DFT results

Crystal; Space group; System; Theory; Result; experiment
RaBaSe2; R-3m, #166; -; WC; calculated smallest direct gap 2.155 eV; -
Li2TlAsI6; R-3, #148; -1% uniaxial deformation along [0001]; HSE06; calculated smallest direct gap 2.657 eV; -
GaAl2As2Sb; I-4m2, #119; -; SCAN; calculated smallest direct gap 1.243 eV; -
MgCdSnS3; P3m1, #156; +1% (11-20) biaxial strain, out-of-plane dimension fixed; HSE06; "calculated smallest direct gap 1.781 eV; strain energy 2.128 meV atom⁻¹; ⟨σ_∥⟩ (tension positive) 1.596 GPa"; -
BTe; Fmm2, #42; -; LDA; calculated smallest direct gap 2.245 eV; -
CsPd2H; Fd-3m, #227; -; rSCAN; calculated smallest direct gap 1.374 eV; -
barium zincate (BaZnO2); P3121, #152; -2.4% uniaxial deformation along [0001]; DD-r²SCANH; calculated smallest direct gap 5.137 eV; -
LaGaOTe2; Pca21, #29; -; PBEsol; calculated smallest direct gap 0.398 eV; -
zinc aluminum selenide (ZnAl2Se4); I-42m, #121; (110) biaxial strain, ε = +2%; mBJ; calculated smallest direct gap 2.797 eV; unstrained ZnAl2Se4 (I-4): band gap = 3.68 eV (single crystal, 10 K, direct, from A exciton series limit, E||c, excitonic reflection spectra)
lithium azide (LiN3); C2/m, #12; -; sX-LDA; calculated smallest direct gap 4.813 eV; -
CdMg3S2Te2; Pm; -1.5% biaxial strain in the (001) plane; HISS; calculated smallest direct gap 2.156 eV; -
ordered In0.5Ga0.5As; P3m1, #156; -; HSE06; calculated smallest direct gap 0.412 eV; In0.5Ga0.5As (alloy, F-43m): band gap = 0.81 eV
Y3AgO6; P2/m; -; r²SCAN; calculated smallest direct gap 1.366 eV; -
ferroelectric orthorhombic hafnia; -; -1% uniaxial deformation along [010]; HSE06; calculated smallest direct gap 6.263 eV; unstrained HfO2 (monoclinic, P21/c): smallest direct gap = 5.61 eV (powder, 300 K, diffuse reflectance)
BiCuSeO; P4/nmm, #129; -; optB88-vdW; calculated smallest direct gap 0.473 eV; -
RbAgO2; Pmmm; on the lattice of KAgO2; r²SCAN0; calculated smallest direct gap 3.954 eV; -